Computed values

Task: estimate the r2SCAN result for CsGa3(SeO3)2F6 in P63mc (remark: without LO-TO splitting).
Answer: highest zone-center phonon 886 cm-1

Task: estimate the r2SCAN+U result for BaMn(PO4)2 in C2/m (remark: without LO-TO splitting).
Answer: highest zone-center phonon 1169 cm-1

Q: What does r2SCAN give for Ca5AgO6 in C2/m (remark: without LO-TO splitting)?
A: The highest zone-center phonon is 479 cm-1.

Task: estimate the r2SCAN+rVV10 result for NaH6TeO6F in R3, rhombohedral (remark: without LO-TO splitting).
Answer: highest zone-center phonon 3247 cm-1

Q: What does r2SCAN give for Ba2SmOsO6 in Fm-3m, cubic (remark: has imaginary modes; without LO-TO splitting)?
A: The highest zone-center phonon is 801 cm-1.

Task: estimate the r2SCAN result for Zn3SeS2 in Cc, monoclinic (remark: without LO-TO splitting).
Answer: highest zone-center phonon 326 cm-1

Task: estimate the r2SCAN result for TlAs2O6 in P-31m (remark: without LO-TO splitting).
Answer: highest zone-center phonon 745 cm-1

Q: What does r2SCAN+rVV10 give for NaPb2LaS4 in I4/mmm, tetragonal (remark: without LO-TO splitting)?
A: The highest zone-center phonon is 219 cm-1.

Task: estimate the r2SCAN result for SrCaRu2O8 in P-3m1, trigonal (remark: has imaginary modes; without LO-TO splitting).
Answer: highest zone-center phonon 889 cm-1

Q: What does r2SCAN give for Nb2MoO8 in P1 (remark: without LO-TO splitting)?
A: The highest zone-center phonon is 957 cm-1.

Task: estimate the r2SCAN+U+rVV10 result for nickel dihydroxide (Ni(OH)2) in P-3m1, trigonal (remark: without LO-TO splitting).
Answer: highest zone-center phonon 3766 cm-1
Measurements on Ni(OH)2 (P-3m1) find a highest zone-centre phonon of 3639 cm⁻¹ (powder, 295 K, infrared absorption).

Task: estimate the r2SCAN result for HgZnO2 in Pna21, orthorhombic (remark: without LO-TO splitting).
Answer: highest zone-center phonon 654 cm-1

Q: What does r2SCAN give for MgPd2PtO6 in Cmmm, orthorhombic (remark: without LO-TO splitting)?
A: The highest zone-center phonon is 732 cm-1.

Task: estimate the r2SCAN+U result for K3MoF7 in Cm, monoclinic (remark: without LO-TO splitting).
Answer: highest zone-center phonon 540 cm-1

Task: estimate the r2SCAN result for Ga3Al2P3S3 in Pmm2, orthorhombic (remark: without LO-TO splitting).
Answer: highest zone-center phonon 517 cm-1

Task: estimate the r2SCAN result for TlSr2NbO6 in P21/c, monoclinic (remark: without LO-TO splitting).
Answer: highest zone-center phonon 749 cm-1

Task: estimate the r2SCAN+rVV10 result for BaAgNbS4 in P21/m, monoclinic (remark: has imaginary modes; without LO-TO splitting).
Answer: highest zone-center phonon 453 cm-1

Task: estimate the r2SCAN result for Zr3Ni4Sb2As2 in I-42m, tetragonal (remark: without LO-TO splitting).
Answer: highest zone-center phonon 262 cm-1

Q: What does r2SCAN give for CuPdTeO6 in C2/c (remark: without LO-TO splitting)?
A: The highest zone-center phonon is 671 cm-1.

Task: estimate the r2SCAN result for B-V2O5 in C2/c (remark: without LO-TO splitting).
Answer: highest zone-center phonon 966 cm-1
Measurements on V2O5 (Pmmn) find a highest zone-centre phonon of 992 cm⁻¹ (Raman spectroscopy).

Q: What does r2SCAN+U give for clinopyroxene NaMnGe2O6 (remark: without LO-TO splitting)?
A: The highest zone-center phonon is 905 cm-1.

Task: estimate the r2SCAN+U result for AgFeV2O7 in P-1, triclinic (remark: without LO-TO splitting).
Answer: highest zone-center phonon 970 cm-1

Q: What does r2SCAN give for Si2(CN2)N2 in Aea2, orthorhombic (remark: has imaginary modes; without LO-TO splitting)?
A: The highest zone-center phonon is 2334 cm-1.

Task: estimate the r2SCAN result for SrCaGaGeN in P21/m, monoclinic (remark: without LO-TO splitting).
Answer: highest zone-center phonon 654 cm-1